DFT results

formula, symmetry, case, functional, remark, result, measured
Ag₂SrGeCl₆, R3, -, GGA-PBEsol, doubtful, hole effective mass m_h* harmonically averaged over directions 1.516 m₀, -
MnGa4, Im-3m, "+2% biaxial strain in the (001) plane, other dimensions held", DFT-LDA, -, magnetic moment per atom 0.00 μB per atom, -
ZrRhSi, Pnma, -, PBEsol+DMFT, -, largest persistent d-electron local moment in the paramagnet 0.051 μB; largest instantaneous d-shell moment m_inst 1.209 μB; mass enhancement m*/m 1.036, -
MgZnO₂, R3m, "ε_[112̄0] = -4.5%, uniaxial", HSE, -, calculated minimum vertical band gap 3.297 eV, "MgZnO2 (alloy, P63mc): band gap 4.5 eV (film)"
MgBeGe₂As₄, I4̄, -, rVV10, -, calculated minimum vertical band gap 0.387 eV, -
Ta₂WCN₂, Cm, -, SG4, -, electronic density of states near the Fermi level (within about 0.2 eV) 0.074 states/eV per atom, -
RbMoTeO₆, P312, +1% axial strain along [0001] at fixed cross-section, HSE, -, electronic density of states near the Fermi level (within about 0.2 eV) 0.167 states/eV per atom, -
In2GaP2As, I-4m2, "+3% biaxial strain in the (001) plane, other dimensions held", HSE, -, calculated VBM–CBM gap 0.88 eV, -
Ti2Sn, P63/mmc, at 4 GPa, DFT-LDA, "doubtful: the average over energy may be far from the value at the Fermi level itself, and can even change the other way", electronic density of states near the Fermi level (within about 0.2 eV) 0.627 states/eV per atom, -
Mg₂ScAu, P4mm, -, r²SCAN, doubtful, mean magnitude of the group velocity on the Fermi surface 5.986 10⁵ m/s, -
AlSb, -, -2% (111) biaxial strain, HSEsol, -, calculated minimum vertical band gap 2.216 eV, unstrained AlSb (F-43m): smallest direct gap 2.22 eV
SrLaAg2As2, P-3m1, -, PET-MAD-S 1.6 (machine-learned potential), -, compression modulus 58 GPa, -
ZnZrBi, P4/nmm, -, r2SCAN+SOC, -, volume 22.8 Å3/atom, -
Hg₄SeTe₃, I4̄2m, -, HISS+SOC, doubtful: the gap is so narrow that the bands may be crossed or inverted, calculated minimum vertical band gap 0.025 eV, -
Ni2GaSb, P-6m2, -, PET-OMat-S (machine-learned potential), -, compression modulus 120 GPa, -
AlB₃P₂Sb₂, Cmm2, -, r²SCAN, -, lowest Γ-point phonon frequency excluding acoustic modes (imaginary reported as negative) 110.8 1/cm, -